Calculated properties

vdW-DF-C09 run on Mg₂TeSe (Cm) finished: calculated energy gap = 2.2 eV
LDA run on Al₂GaN₃ (I4̄m2) finished: calculated minimum vertical band gap = 3.492 eV [expt.: Al2GaN3 (alloy, P63mc): band gap = 4.87 eV (film, optical transmittance and reflectance)]
PBEsol run on rocksalt SrTe finished: directionally averaged lattice thermal conductivity κL at 300 K = 9.214 W m⁻¹ K⁻¹, direction-averaged lattice contribution to the thermal conductivity at 300 K with every element isotopically pure = 9.509 W m⁻¹ K⁻¹
r²SCAN run on AlIn₂N₃ (I4̄m2) finished: calculated minimum vertical band gap = 0.866 eV
PET-MAD-S 1.6+D3(BJ) (machine-learned potential) run on rhombohedral NbKO₃, -1.5% isotropic strain within the (0001) plane finished: volume = 13 Å^3/atom [expt.: unstrained NbKO3 (P4mm): volume = 12.98 Å³/atom (diffraction)]
PBEsol+D3(BJ) run on ZnSiN2 (R3m) (remark: doubtful) finished: direction-averaged optical dielectric constant = 6.113, polarization-averaged long-wavelength refractive index = 2.472 [expt.: ZnSiN2 (Pna21): refractive index = 2.205 (film, at 676.4 nm, along c, TE max guided mode, assumed to be n_z)]
PBEsol run on VTaN (P3m1) finished: direction-averaged ρλ = 10.12 10⁻¹⁶ Ω m², product of resistivity and electron mean free path in the ab plane = 10.48 10⁻¹⁶ Ω m², ρ × λ parallel to the c axis = 9.459 10⁻¹⁶ Ω m², Poisson's ratio νH in the Hill approximation = 0.277, polycrystalline longitudinal sound velocity = 6.262 km s⁻¹, polycrystalline transverse sound velocity = 3.476 km s⁻¹
r²SCAN run on MoWGeSi (P3m1) finished: lowest ω_opt(Γ) (< 0 if imaginary) = 164.5 cm⁻¹, basal-plane resistivity due to electron-phonon scattering at 300 K = 25.26 μΩ cm, phonon-limited electrical resistivity ρc at 300 K = 11.69 μΩ cm, electron-phonon coupling strength λ = 0.236, conduction-electron mean free path at 300 K = 11.79 nm
PBE run on theta-TaN, at 12 gigapascals finished: electronic DOS in a window of about ±0.2 eV centered on the Fermi energy = 0.033 states/eV per atom
r2SCAN+rVV10 run on CuPt-type AgPt finished: electronic DOS in a window of about ±0.2 eV centered on the Fermi energy = 0.386 states/eV per atom, mean Fermi speed = 8.832 10⁵ m/s
revPBE+D3(BJ) run on sphalerite-type CdTe finished: ΔHf = -0.2 eV/atom [expt.: formation enthalpy = -92.5 kJ/mol (single crystal, 298 K)]
PBEsol run on Zr₂HfB₆ (R3̄m) finished: polycrystalline longitudinal sound velocity = 8.595 km s⁻¹, polycrystalline transverse sound velocity = 5.575 km s⁻¹, Debye temperature from elastic constants = 845.9 K
PBEsol run on Al₂IrTi (I4̄m2) finished: Debye temperature from elastic constants = 398.5 K
LDA run on Zn₂MgSe₃ (I4̄m2) finished: volume = 23 Å^3/atom
PBE run on AuIn2 (Fm-3m) finished: single-crystal elastic constant C44 = 19.26 GPa, Poisson's ratio νH in the Hill approximation = 0.347, polycrystalline longitudinal sound velocity = 2.851 km s⁻¹, polycrystalline transverse sound velocity = 1.379 km s⁻¹, Debye temperature from elastic constants = 157.9 K [expt.: Debye temperature = 187 K (CaF2 type, calorimetric, extrapolated to 0 K)]
GLLB-SC run on Al₂GaP₂As (P3m1), +3% isotropic strain within the (0001) plane finished: calculated energy gap = 1.9 eV
PBEsol run on WC-type MoC, at 10 gigapascals finished: single-crystal elastic constant C13 = 210.4 GPa, single-crystal elastic constant C33 = 966.9 GPa, single-crystal elastic constant C44 = 297.8 GPa, Poisson's ratio νH in the Hill approximation = 0.230, polycrystalline longitudinal sound velocity = 9.283 km s⁻¹, polycrystalline transverse sound velocity = 5.496 km s⁻¹ [expt.: MoC (hexagonal) at ambient pressure: Poisson's ratio = 0.204]
PBE run on Ti3CdC (Pm-3m) finished: K0 = 146 GPa
PBEsol run on Ca₂AsBr (R3̄m) finished: calculated density = 3.558 g/cm³, average nearest-neighbor distance = 2.945 Å, cell parameter a = 4.268 Å, cell parameter along the c axis = 20.86 Å, mean distance between the bromine site and the 6 closest atoms = 3.181 Å
r²SCAN run on WC-type MoP, at 2 gigapascals finished: basal-plane resistivity due to electron-phonon scattering at 300 K = 12.13 μΩ cm, phonon-limited electrical resistivity ρc at 300 K = 8.821 μΩ cm, electron-phonon coupling strength λ = 0.276, conduction-electron mean free path at 300 K = 10.95 nm
PBEsol run on Sb2Al2P3As (P3m1) finished: volume = 25 Å^3/atom
PBEsol run on NbSiC₂ (P4̄m2) finished: K0 = 198 GPa
PBEsol run on beta-brass (CuZn) (Pm-3m) finished: electronic DOS in a window of about ±0.2 eV centered on the Fermi energy = 0.245 states/eV per atom, mean Fermi speed = 13.48 10⁵ m/s, ħω_p (directional average) = 9.743 eV, direction-averaged ρλ = 7.021 10⁻¹⁶ Ω m²
GW (G₀W₀@PBE) run on zincblende GaAs finished: calculated energy gap = 1.0 eV [expt.: band gap = 1.42 eV (300 K, bulk)]